PbLaCuSe2S (Cmcm) by r²SCAN+rVV10 -> mean atomic volume 24.6 Å³ per atom
AgMgInTe3 (Cm) by r²SCAN+rVV10 -> mean atomic volume 33.5 Å³ per atom
BaSr2SiO5 (I4/mcm) by r²SCAN -> heat of formation -3.22 eV per atom
δ-AlO(OH) (Pmn21) by r²SCAN+rVV10 -> mean atomic volume 7.0 Å³ per atom; vs experiment: volume = 7.05 Å³/atom (diffraction)
LuSc4Rh3 (P4/mmm) by a learned potential, which relaxed it where DFT didn't -> MLIP equilibrium volume V0 18.98 Å³ per atom, ML-potential formation energy at its own relaxed geometry -0.758 eV per atom, ML-potential energy above competing phases at the potential's own optimised structure 50 meV per atom
Hg2W2O7 (P-1) by r²SCAN with independent particles and HSE06's gap, at long wavelengths -> independent-particle birefringence Δn in the long-wavelength limit 0.242, static refractive index in the independent-particle approximation 2.20
CsSiPTe (C2) by the Bethe-Salpeter equation (on r²SCAN's bands) -> BSE-calculated electron–hole binding energy of the lowest-lying spin-singlet exciton 0.496 eV, energy offset ΔE of the lowest optically bright exciton from the lowest singlet state 0.000 meV, total oscillator strength per unit volume of the lowest-energy bright exciton 0.39 per nm³, oscillator strength f of the lowest-energy bright exciton, maximized over light polarization 1.2 per nm³, exciton singlet–triplet splitting 131.8 meV
Cs2Sn2O3 (R-3m) by a calculation of effective masses (r²SCAN on LDA's structure, without spin-orbit coupling) -> electron effective mass in the lightest direction 0.37 m_0, maximum directional electron effective mass 0.59 m_0, electron DOS mass 0.68 m_0, interband spacing to the next-higher band at the electron band edge 0.00 eV, minimum interband spacing to the next-higher band over near-edge electron states 0.00 eV, average hole effective mass 0.25 m_0
CdSiAs2 (P-42c) by HSE06 -> mean atomic volume 24.1 Å³ per atom
Ca2BiN (Cmcm) by r²SCAN+rVV10 -> net magnetization 0.00 μ_B/atom
Hf2SnN MAX phase (P63/mmc) by r²SCAN -> D_calc 12.24 g/cm³, decomposition energy ΔEd (compound minus competing phases) 65 meV per atom, cohesion energy 6.28 eV per atom, density of states at the Fermi energy 0.37 per eV per atom
Na3AuPo2 (R-3c) by r²SCAN+rVV10 -> mean atomic volume 32.4 Å³ per atom